Simulation summary

We ran PBEsol on Cd6Se2TeS3 (P1) and found that its mean atomic volume is 27.2 Å3/atom.
We ran PET-MAD-S 1.6 (machine-learned potential) on Zr3RhSi3Ge2 (P-62m) and found that its mean atomic volume is 16.7 Å3/atom.
We ran PBEsol on Ga5N2P2As (Imm2) and found that its mean atomic volume is 16.5 Å3/atom.
We ran PET-MAD-S 1.6+D3(BJ) (machine-learned potential) on SnHf2S6 (P-3m1) and found that its mean atomic volume is 22.6 Å3/atom.
When CaMgAsCl (R-3m) is calculated with LDA (remark: doubtful: it relaxed to a cell whose proportions differ from the given one's by over 8%), the mean atomic volume is 22.6 Å3/atom.
We ran r2SCAN+rVV10 on Co4IrTa (F-43m) and found that its mean atomic volume is 12.2 Å3/atom.
When ordered CdS0.5Se0.5 (Cm) is calculated with PBEsol, the mean atomic volume is 26.4 Å3/atom.
When lithium peroxide (LiO) (C2/m) (uniaxial [010] strain of -2.4%) is calculated with SCAN, the mean atomic volume is 8.7 Å3/atom. In experiments on unstrained LiO (P63/mmc), the volume is 8.37 Å³/atom (diffraction).